HSE predicts that Ta3N2 (space group R-3c) has a V/N of 12 A^3/atom. In experiments on SrF2 (Fm-3m), the bulk modulus is 74 GPa. PET-OMAD-S (machine-learned potential) predicts that cubic strontium fluoride (fluorite (C1) input geometry) has a B_0 of 74 GPa. Experiment gives unstrained Ni2SiO4 (Pnma) an ordered moment of 2.03 μB (for Ni, 2 K, neutron powder diffraction). TPSS predicts that Ni2SiO4 (space group Fd-3m) (+3% biaxial strain in the (111) plane, other dimensions held) has a maximum local spin moment of 1.617 μB. GGA-PBEsol predicts that TiCoGe (space group P-62m) (-1.2% uniaxial strain along [11-20]) has a V/N of 13 A^3/atom. As measured, In2O3 (Ia-3) has a highest zone-centre phonon of 628 cm⁻¹ (cubic bixbyite, powder, 300 K, Raman scattering). GGA-PBEsol gives cubic indium(III) oxide (remark: without LO-TO splitting) a top zone-centre optical mode of 598 cm^-1. GW (G₀W₀@HSE06) gives β-tellurium trioxide (uniaxial strain ∥ [0001]: -0.8%) a theoretical minimum direct energy gap of 4.000 eV. vdW-DF2 predicts that chalcopyrite zinc silicon phosphide (uniaxial strain ∥ [110]: -2%) has a V/N of 20 A^3/atom. HSE predicts that K2RbScI6 (space group R3) has a theoretical minimum direct energy gap of 3.900 eV. HSEsol predicts that Ga5AlP6 (space group P31m) has a theoretical VBM–CBM gap of 2.1 eV. mBEEF predicts that Pd3In (space group Pm-3m) has a theoretical VBM–CBM gap of 0.0 eV. WC gives NaHTe (space group C2) (remark: doubtful) a hole effective mass (harmonic mean over directions) of 1.101 mₑ. r²SCAN+SOC gives Nb2Ga5Pd (space group C222) a V/N of 16 A^3/atom. optB88-vdW predicts that Sr2IrRuFe2Pb4 (space group C222) has a magnetic moment per atom of 0.5 μ_B/atom. DFT-LDA gives Sc2Pt2Ni2ZnIn (space group P-4m2) (remark: doubtful: it includes the strain energy of another functional's geometry) a ΔH_f of -0.7 eV per atom. GGA-PBEsol gives K2Ba2AsP (space group P-4m2) an electron band mass of 0.25 mₑ. HSE gives SrPd2Sn2 (space group C2/m) a ΔH_f of -0.8 eV per atom.